With r2SCAN+U, we obtain for BO4W in I4_1/amd (temperature: 300, grain: 20) (remark: without scattering by spins) a largest eigenvalue of κ_lat (r2SCAN+U, phonon BTE, T = 300 K) of 57.57 W/(m·K), an orientation-averaged κph at 300 K with all elements monoisotopic (Boltzmann transport, r2SCAN with a Hubbard U correction) of 46.15 W/(m·K), an a-axis lattice thermal conductivity κ_lat at 300 K (r2SCAN+U, phonon BTE) of 39.42 W/(m·K), a lattice contribution to the thermal conductivity along b at 300 K (Peierls–Boltzmann equation, r2SCAN with a Hubbard U correction) of 39.42 W/(m·K) and a r²SCAN+U Boltzmann transport lattice thermal conductivity κ_lat along [001] at 300 K of 57.57 W/(m·K). Calculations on Bi3O7Te in C222_1 with DFT (r2SCAN) yield a density ρ of 8.54 g/cc, a decomposition energy ΔEd (compound minus competing phases) of 136 meV atom⁻¹, an atomisation energy per atom of 3.78 eV/atom and a density of states at the Fermi level of 0.14 per eV per atom. With r2SCAN+rVV10, we obtain for Ag4HfTiSe6 in P3 a ΔEf of -0.7 eV/atom. With r2SCAN, from the optical spectrum, we obtain for Sc2SbBr2 in P-3m1 a plasma frequency ωp of the free electrons of 2.82 eV. Calculations on ordered Zr0.5Ti0.5RuRhAl in P4mm with hybrid DFT (HSE06) yield a calculated energy gap of 0.0 eV. With DFT (r2SCAN), we obtain for In3Li2SbSi2 in Imm2 a density ρ of 4.66 g/cc, a decomposition energy ΔEd (compound minus competing phases) of 67 meV atom⁻¹ and an atomisation energy per atom of 2.98 eV/atom. Calculations on CaRh2Sb2 in P4/nmm with DFT (r2SCAN) yield an atomic volume of 21 Å³ per atom. With r2SCAN+U, we obtain for GeNi3O6 in R3 an atomic volume of 9 Å³ per atom. Calculations on K3NaCaC3N6 in R-3m (temperature: 300) with Boltzmann equation in PET-MAD, on a structure that the potential relaxed and DFT didn't yield a mean lattice thermal conductivity κL at 300 K (BTE, machine learning potential) of 1.50 W/(m·K), a maximum directional lattice thermal conductivity κ_lat at T = 300 K (BTE with MLIP force constants) of 1.53 W/(m·K), a min. principal κL (300 K, BTE, MLIP) of 1.43 W/(m·K), an anisotropy factor κ_lat(max)/κ_lat(min) at T = 300 K from the BTE with MLIP force constants of 1.07, a Tr(κL)/3 of the isotope-pure crystal at 300 K from the phonon Boltzmann equation with an ML interatomic potential of 1.50 W/(m·K) and a MLIP-predicted mean relative line width of the phonon modes at 300 K from the Peierls-Boltzmann equation of 5.64 %. With DFT (r2SCAN), we obtain for the (110) surface of MgCu5Cd4 in P4/mmm a work function Φ of 4.4 eV. Calculations on BaCs3SbTe3Zr in P2_1/c with DFT (r2SCAN) yield a ΔEf of -1.2 eV/atom. With DFT (r2SCAN), we obtain for ordered Ga0.5Al0.5BO3 in R-3 (temperature: 300, grain: 20) a max. principal κL (300 K, BTE, r2SCAN) of 21.38 W/(m·K), a r2SCAN-BTE orientationally averaged lattice thermal conductivity at 300 K in the isotopically pure limit of 21.18 W/(m·K), a 4ph scattering rate Γ_4ph normalised by the total rate for heat-carrying modes at 300 K (BTE with r2SCAN force constants) of 2.8 %, a Λ50 at 300 K (phonon BTE, r2SCAN) of 53.8 nm, a r2SCAN phonon thermal conductivity in the a direction at 300 K from Boltzmann transport theory of 21.38 W/(m·K) and a κph(300 K) parallel to b from the Peierls–Boltzmann equation at the r²SCAN level of 21.38 W/(m·K). Calculations on FeTe2 in Pa-3 with DFT (r2SCAN) yield a maximum on-site magnetic moment of 3.18 μB, a μ0M of 0.00 T, a modulus of the electron spin polarization P(EF) of 0.00 % and an energy change from FM to the most stable non-FM ordering of -66 meV per magnetic atom. With DFT (r2SCAN), we obtain for ordered In0.5Ga0.5Te in R3m a ΔEf of -0.4 eV/atom. Calculations on LaSTe in P4/nmm with DFT (r2SCAN) yield a ΔEf of -1.9 eV/atom. With DFT (r2SCAN), we obtain for IrO4Rh in P-42_1m a ΔEf of -1.0 eV/atom. With r2SCAN+rVV10, we obtain for AgBiCaTe3 in P3m1 an atomic volume of 31 Å³ per atom. Calculations on TiWRe2 in Fm-3m with DFT (r2SCAN) yield a net magnetic moment μ of 0.0 μ_B/atom. Calculations on ZrNb6 in R-3 with DFT (r2SCAN) yield a ΔEf of 0.1 eV/atom. With Eliashberg theory (on r2SCAN's linear response, with PBEsol's spin-orbit correction), we obtain for Sb4SnZn3 in I-42m (spin-orbit: if heavy) an isotropic Eliashberg Tc of 0.3 K, an anisotropic Eliashberg Tc with the r2SCAN functional (incl. SOC correction, if any) of 0.3 K, an electron-phonon coupling strength of 0.46, an ω_log (r2SCAN, with any SOC correction) of 7.9 meV, an electronic heat capacity coefficient calculated with r2SCAN, after any correction for spin-orbit interaction of 11.30 mJ/(mol K²) and an intrinsic London penetration depth from r²SCAN, with any correction for spin-orbit coupling of 65 nm. Calculations on Be2PoTe in I-42d (temperature: 300) with r2SCAN+rVV10 yield a lattice thermal conductivity along the c axis at 300 K (BTE, r2SCAN) of 29.26 W/(m·K). Calculations on ZnGeN2 in P-4m2 with DFT (r2SCAN) yield an atomic volume of 11 Å³ per atom. Measurements on ZnGeN2 (Pna21) find a volume of 11.40 Å³/atom (diffraction). With hybrid DFT (HSE06), we obtain for O2Pb in Pnma a calculated Eg (direct) of 0.83 eV, a density ρ of 10.08 g/cc and a decomposition energy ΔEd (compound minus competing phases) of 99 meV atom⁻¹. Experiment gives O2Pb (β, P42/mnm) a density of 9.375 g/cm³ (single crystal). Calculations on Bi2Ca3Se4Y3 in P-3m1 with Meep, on r2SCAN yield a 248 nm extinction ratio as a wire-grid polarizer of 36.5 dB and a transmission of the wire grid at 248 nm of 44 %. Calculations on beta-O5V2 in P2_1/m (temperature: 300) with r2SCAN+U+rVV10 yield a largest eigenvalue of κ_lat (r2SCAN+U, phonon BTE, T = 300 K) of 11.91 W/(m·K), an orientation-averaged κph at 300 K with all elements monoisotopic (Boltzmann transport, r2SCAN with a Hubbard U correction) of 6.87 W/(m·K), a 4-phonon to total scattering rate ratio τ_4ph⁻¹/τ_tot⁻¹ for heat-carrying modes (phonon BTE, r2SCAN+U, 300 K) of 7.3 %, a mean free path at which the normalized cumulative κph reaches 0.5 at 300 K in r²SCAN+U BTE calculations of 19.6 nm, an a-axis lattice thermal conductivity κ_lat at 300 K (r2SCAN+U, phonon BTE) of 2.02 W/(m·K) and a lattice contribution to the thermal conductivity along b at 300 K (Peierls–Boltzmann equation, r2SCAN with a Hubbard U correction) of 11.91 W/(m·K). In the lab, O5V2 (Pmmn) shows a thermal conductivity of 4.4 W/(m K) (298 K). With DFT (r2SCAN), we obtain for AlBO3 in C2/c an optical dielectric constant of 2.55, a min. optical phonon freq. (Γ point) of 96 1/cm and an ω_max(Γ) with LO–TO splitting of 1610 1/cm. With DFT (r2SCAN), we obtain for La9ScAl4S21 in R3 a ΔEf of -2.2 eV/atom. Calculations on VIrSi in F-43m with DFT (r2SCAN) yield a bulk modulus B0 of 219 GPa. With DFT (r2SCAN), we obtain for Al8BeO16Zn3 in P6_3mc a ΔEf of -3.0 eV/atom. With AMSET without the carriers' screening of phonons (r2SCAN's bands fitted to HSE06's, with spin-orbit coupling), we obtain for InSe2Tl in R-3m (temperature: 600, bands: hse06, carriers: electrons, doping: 19) an n-type Seebeck coefficient S (10¹⁹ cm⁻³, 600 K, AMSET) of -288 μV K⁻¹, an n-type PF_max at 600 K calculated with AMSET of 13.2 μW/(cm K²), a maximum n-type power factor along the best axis at 600 K (AMSET) of 17.6 μW/(cm K²), a ratio of the maximum n-type power factor along the best axis to the worst-axis power factor at the same carrier concentration (AMSET, 600 K) of 1.6 and a zT_max (n-type, 600 K, assumed κ_lat) of 0.51. Calculations on Al2GaP3 in Cc with DFT (r2SCAN) yield a density ρ of 2.93 g/cc, a decomposition energy ΔEd (compound minus competing phases) of 3 meV atom⁻¹ and an atomisation energy per atom of 4.03 eV/atom. With r2SCAN+rVV10, we obtain for ReTe2 (001) in P-1 an ionisation energy of 4.8 eV.